[DFT-PBEsol] α-chromium (111), 6.5 Å thick: surface energy γ = 4.0 J m⁻² [measured: Cr (Im-3m): mean surface energy = 2.3 J/m² (solid at melting point)]
[PET-OMat-S (machine-learned potential)] YTeCl (P63mc), (11-20) surface, 6.4 Å film: surface energy γ = 0.4 J m⁻²
[DFT-PBE] S3 Se1 Sn3 Te2, ultrathin sheet (remark: doubtful): electron affinity χ = 5.7 eV
[DFT (LDA)] rhombohedral S1 Se1 W1 (#160), ultrathin sheet, N = 2 layers (remark: doubtful): ionization potential (IP) = 5.9 eV
[SevenNet-l3i5 (machine-learned potential)] trigonal tellurium, neutral interstitial fluorine atom (Fᵢ), vs. pure elements, 27 atoms/cell (remark: doubtful: it includes the strain energy of another functional's geometry): formation energy E_f = -1.5 eV
[DFT-PBEsol] orthorhombic Ge1 Si1 (#45), neutral vacant silicon site (VSi), 32-atom supercell: N(E) within ~0.4 eV of EF = 0.207 states/eV per atom
[DFT-PBE] orthorhombic cobalt monoboride (001) (#62), 5.9 Å thick: calculated energy band gap = 0.0 eV [measured: bulk CoB (Pnma): band gap = 0 eV (a metal, no gap)]
[DFT-r2SCAN] hexagonal InGaO₃ (#194), neutral antisite indium on the gallium sublattice (InGa), vs. pure elements, 30 atoms/cell (remark: doubtful: it includes the strain energy of another functional's geometry): formation energy E_f = 1.1 eV
[MACE-MPA-0 (machine-learned potential)] orthorhombic S1 Se1 Sn1 (#74), neutral antisite sulfur on the selenium sublattice (SSe), vs. pure elements, 24 atoms/cell: formation energy E_f = 0.0 eV
[DFT (LDA)] sudburyite (PdSb) (P63/mmc), (10-10) surface, 14.1 Å film: N(E) within ~0.2 eV of EF = 0.534 states/eV per atom
[DFT-r2SCAN] tetragonal indium monotelluride (101) (#140), 8.1 Å thick: calculated energy band gap = 0.3 eV [measured: bulk InTe (I4/mcm): band gap = 0.22 eV (polycrystal, optical absorption)]
[PET-OMAD-S (machine-learned potential)] BiRuO3 (R3c), Sn substituting for Bi, 1 in 6: energy of substitution = -0.3 eV
[DFT (LDA)] orthorhombic Na4 O8 S1 Se1 (#22), substitutional chlorine impurity at the oxygen site (ClO) (4-fold site), 1 in every 16 substituted (remark: doubtful: it includes the strain energy of another functional's geometry): energy of substitution = 1.2 eV
[SevenNet-0 (machine-learned potential)] orthorhombic O4 Si1 Sn1 (#18): average volume per atom = 10 Å3/atom
[DFT-PBEsol] inverse perovskite strontium lithium hydride (#221), neutral vacant lithium site (VLi), 40-atom supercell: mean radial displacement of the defect's first coordination shell (positive outward) = 0.045 Å, largest displacement magnitude among host-lattice atoms = 0.061 Å
[DFT-PBEsol] rhombohedral tungsten disulfide, ultrathin sheet, N = 3 layers: calculated energy band gap = 1.2 eV [measured: WS2 (R3m): optical gap = 2.02 eV (film, 1 layer, photoluminescence band centre)]
[SCAN] gallium oxide, (0001) slab, thickness t ≈ 9 Å: calculated energy band gap = 3.2 eV
[PBE0@PBE] beta-Si3N4 (P63/m), (0001) surface, 4.4 Å film: electron affinity χ = 3.7 eV [measured: Si3N4 (amorphous): electron affinity = 2.1 eV]
[DFT-PBEsol] rhombohedral thallium bismuth selenide (112̄0) (#166), 6.5 Å thick (remark: doubtful: it includes the strain energy of another functional's geometry): surface energy γ = 0.6 J m⁻²
[DFT-PBE] BaSiN2 (P21/c), S substituting for N (4-fold site), 1 in 16: energy of substitution = 2.3 eV
[DFT-PBE] theta-Al2O3 (C2/m), Ga substituting for Al (4-fold site), 1 in 12: energy of substitution = 2.9 eV
[r2SCAN0+D4] tetragonal Mg3 O5 Zn2 (#139): calculated largest spacing between adjacent energy levels near the Fermi level = 5.288 eV, calculated electronic gap between occupied and empty levels = 5.288 eV
[SCAN] rhodium, (111) slab, around 9 angstroms thick, outermost rhodium swapped out for platinum: N(E) within ~0.2 eV of EF = 1.473 states/eV per atom
[DFT-PBE] CsCdF3 (R-3m), Au substituting for Cd, under +3% of biaxial strain in the (111) plane (on the ordered crystal's own axes), 14.3% Au: lattice parameter a = 6.641 Å, unit-cell parameter c = 7.738 Å, average distance from the dopant site to its 6 nearest neighbors = 2.346 Å, ΔV_atom/V_atom = 0.638 %
[PW91] tetragonal SiS2 (I-42d), neutral Si vacancy, 24-atom cell, Si-rich: formation energy E_f = 4.6 eV
[PBE+D3(BJ)] CuInAl (Amm2), Hg substituting for In (next to 9 Al, 4 Cu and 2 In), 8.33% Hg: N(E) within ~0.4 eV of EF = 0.338 states/eV per atom
[MACE-MPA-0 (machine-learned potential)] rhombohedral In1 O4 Sc1 Zn1 (#160): G_Hill = 50.08 GPa, Young's modulus E in the Hill approximation = 133.7 GPa, C11 = 218.6 GPa, C12 = 130.9 GPa, C13 = 79.54 GPa, C33 = 204.5 GPa
[MACE-MPA-0 (machine-learned potential)] omega-phase titanium (0001), 7.5 Å thick: surface energy γ = 2.4 J m⁻² [measured: Ti (phase not stated): mean surface energy = 1.7 J/m² (high temperature, printed temperature unit doubtful)]
[revPBE+D3(BJ)] rutile tin dioxide (110), 10.2 Å thick: ionization potential (IP) = 7.1 eV [measured: SnO2 (P42/mnm): ionisation energy = 7.9 eV (valence band maximum relative to vacuum)]
[HSE03] Pb2Pt2S3Se5, sheet: calculated energy band gap = 0.9 eV
[DFT (LDA)] monoclinic Bi4 I4 S1 Se3 (#6): vt (polycrystal) = 1.222 km s⁻¹, θD from the mean sound velocity = 130.0 K
[DFT (LDA)] monoclinic Co5 Ni1 (001) (#10), 6.0 Å thick (remark: doubtful: it includes the strain energy of another functional's geometry): surface energy γ = 2.8 J m⁻²